Calculated properties

Within HSE, Co₃HfB in Pm3̄m is found to have a Poisson's ratio (Hill) of 0.285, a longitudinal sound velocity vl (polycrystalline) of 6.088 km/s, a transverse elastic wave velocity in the polycrystal of 3.336 km/s and a Debye temperature ΘD from the average sound velocity of 497.7 K.

AgGdO in P4/nmm was studied in DFT-LDA, where its calculated band gap equals 0.00 eV.

Within r²SCAN, CuCa₂S₃ in Immm (remark: without LO-TO splitting) is found to have a highest phonon wavenumber at q = 0 (without LO–TO splitting) of 377 cm-1.

BiSr₂I in R3̄m was studied in GGA-PBEsol (remark: without LO-TO splitting), where its highest phonon wavenumber at q = 0 (without LO–TO splitting) equals 131 cm-1.

Within GGA-PBEsol, Zn₂CaSi in R3̄m is found to have a bulk resistivity × MFP, directional mean of 12.11 10⁻¹⁶ Ω m², a product of resistivity and electron mean free path in the ab plane of 11.17 10⁻¹⁶ Ω m², a ρλ product along [001] of 14.56 10⁻¹⁶ Ω m², a Poisson's ratio (Hill) of 0.288, a longitudinal sound velocity vl (polycrystalline) of 4.648 km/s and a transverse elastic wave velocity in the polycrystal of 2.534 km/s.

Within MACE-MPA-0 (machine-learned potential), Pt₂ZnSi₂ in C2/m is found to have a polycrystalline shear modulus in the Voigt-Reuss-Hill approximation of 50.30 GPa, a Young's modulus (Voigt–Reuss–Hill average) of 135.7 GPa, a Poisson's ratio (Hill) of 0.349, a longitudinal sound velocity vl (polycrystalline) of 4.558 km/s, a transverse elastic wave velocity in the polycrystal of 2.197 km/s and a Debye temperature ΘD from the average sound velocity of 290.0 K.

Within rVV10, Ti₄N₄At₃Br in Fmm2 (at the lattice parameters of Hf₄N₄At₃Br) is found to have a lowest ω_opt(Γ) (< 0 if imaginary) of 35.59 cm-1.

Within PET-OMat-S (machine-learned potential), La2ZnGa in P4/mmm is found to have a bulk modulus B0 of 46 GPa.

Within r²SCAN+D3(BJ), NiYNS in R3̄m (remark: without LO-TO splitting) is found to have a highest phonon wavenumber at q = 0 (without LO–TO splitting) of 601 cm-1.

ReMoB2 in Amm2 was studied in GGA-PBEsol, where its lowest ω_opt(Γ) (< 0 if imaginary) equals 153.9 cm-1.

Within r²SCAN, CuIrHf in Cmcm (under biaxial strain of +0.8% in the (010) plane) is found to have a lattice parameter a of 4.227 Å, a lattice parameter b of 9.005 Å, a cell parameter along the c axis of 5.099 Å, a ρ of 14.86 g/cc, a mean nearest-neighbour distance of 2.628 Å and a shortest Ir–X distance (X in the first shell) of 2.626 Å.

Within DFT-LDA, HgZn₂Se₂Te in Cm is found to have a bulk modulus B0 of 58 GPa.

TlAgSe₂ in R3̄m was studied in DFT-LDA, where its density of states N(E) averaged over approximately EF ± 0.2 eV equals 0.660 states/eV per atom and its average Fermi velocity equals 5.385 10⁵ m/s.

Within PET-OMAD-S (machine-learned potential), In₂CdTe₂Se₂ in C2 is found to have a formation energy from the elements of -0.42 eV atom⁻¹.

Within HSE, ZrTi2Te6 in P-31m is found to have a calculated band gap of 0.00 eV.

Cu₃SrO₄ in P4/mmm was studied in GGA-PBEsol, where its formation energy from the elements equals -1.15 eV atom⁻¹.

Within MS2, CaLi₂O₂ in P3̄m1 (remark: doubtful: it includes the strain energy of another functional's geometry) is found to have a formation energy from the elements of -2.27 eV atom⁻¹.

hexagonal perovskite barium nickel trioxide (uniaxial [0001] strain of -1%) was studied in HSE, where its lattice parameter a equals 5.654 Å, its cell parameter along the c axis equals 4.727 Å, its ρ equals 6.194 g/cc, its mean nearest-neighbour distance equals 2.047 Å, its shortest Ni–X distance (X in the first shell) equals 1.851 Å and its maximum distance from Ni to its first-shell neighbors equals 1.851 Å. Measurements on unstrained BaNiO3 (2H hexagonal perovskite, P63/mmc) find a = 5.64, c = 4.81 Å (powder, 300 K, XRD).

Within GGA-PBEsol, AlGaIn₂Sb₂P₂ in P1 is found to have a bulk modulus B0 of 60 GPa.

chalcopyrite-type zinc tin antimonide (under biaxial strain of +1.5% in the (110) plane) was studied in r²SCAN, where its lattice parameter a equals 6.333 Å, its cell parameter along the c axis equals 12.86 Å, its ρ equals 5.509 g/cc, its mean nearest-neighbour distance equals 2.704 Å, its shortest Sn–X distance (X in the first shell) equals 2.844 Å and its maximum distance from Sn to its first-shell neighbors equals 2.860 Å. When unstrained ZnSnSb2 (chalcopyrite, I-42d) is measured, a = 6.273, c = 12.546 Å (298 K) and the density is 5.752 g/cm³ (X-ray).

SnCl₃ in C2/m (pressure: 8 GPa) was studied in HSE06+D3 (remark: doubtful: the cells may differ in a second way, such as a distortion that only some of them made, so their differences needn't come from the stated change), where its lowest ω_opt(Γ) (< 0 if imaginary) equals 23.27 cm-1.

NiCoPdPt in Imma was studied in EAM (force field), where its bulk modulus B0 equals 210 GPa.

Al₄GaInPd₄ in C2/m (pressure: 9 GPa) was studied in HISS, where its atomic volume equals 15.7 Å³/atom.

Within r²SCAN, Cu₂Rh₄Sc₂B in I4/mmm is found to have an atomic volume of 13.6 Å³/atom.